{"formula": "cubic lanthanum aluminate", "case": "(001) plane strained biaxially by +2%", "expt.": "unstrained LaAlO3 (Pm-3m): volume = 11.11 Å³/atom (diffraction)", "xc": "DFT (r2SCAN)", "volume per atom [Å3/atom]": 11}
{"formula": "iron(II) niobate (FeNb2O6)", "sg": "P4_2/mnm", "xc": "HSE12", "net magnetization [Bohr magnetons per atom]": 0.4}
{"formula": "A15 tungsten", "case": "-1% uniaxial strain parallel to [111]", "expt.": "unstrained W (Pm-3n): volume = 16.42 Å³/atom (diffraction)", "xc": "EAM (force field)", "volume per atom [Å3/atom]": 15}
{"formula": "InB3N4", "sg": "Cm", "xc": "DFT (PBEsol)", "electron band mass [m₀]": 0.37}
{"formula": "Ruddlesden-Popper ZrBa2O4", "xc": "hybrid DFT (HSE06)", "remark": "doubtful", "electron band mass [m₀]": 0.52}
{"formula": "VSnS3Se", "sg": "Ima2", "case": "-2% biaxial strain in the (001) plane", "xc": "DFT (PBEsol)", "density of electronic states g(E) within roughly 0.4 eV on either side of the Fermi level [states/eV per atom]": 0.513, "spin polarization near the Fermi level [%]": 34.73, "largest atomic spin magnetic moment [Bohr magnetons]": 0.795, "strain energy [meV per atom]": 3.676, "mean in-plane stress σ∥ (positive = tensile) [GPa]": -1.419}
{"formula": "In", "sg": "I4/mmm", "case": "+2% uniaxial strain along [001]", "expt.": "unstrained In (I4/mmm): refractive index = 1.39 (at 700 nm)", "xc": "DFT (PBEsol)", "optical reflectance for 589 nm light [%]": 88.78, "refractive index n (λ = 589 nm)": 1.146, "extinction coefficient κ (λ = 589 nm)": 6.020, "refractive index n (λ = 193 nm)": 0.116, "extinction coefficient κ (λ = 193 nm)": 1.793}
{"formula": "Cr3C2", "sg": "P4/mbm", "xc": "DFT (r2SCAN)", "density of electronic states g(E) within roughly 0.2 eV on either side of the Fermi level [states/eV per atom]": 0.859}
{"formula": "hafnium indium carbide MAX phase", "xc": "DFT (r2SCAN)", "volume per atom [Å3/atom]": 18}
{"formula": "SeO2", "sg": "P212121", "xc": "HSE06+D3", "computed min. direct gap [eV]": 4.865, "reciprocal of the direction-averaged inverse hole effective mass [m₀]": 4.752}
{"formula": "Al5InP2As4", "sg": "P3m1", "case": "(0001) plane strained biaxially by -0.5%", "xc": "DFT (r2SCAN)", "computed E_gap [eV]": 1.0}
{"formula": "Nb3MoRu2", "sg": "P4/mmm", "xc": "SevenNet-0 (machine-learned potential)", "E_f [eV per atom]": -0.2}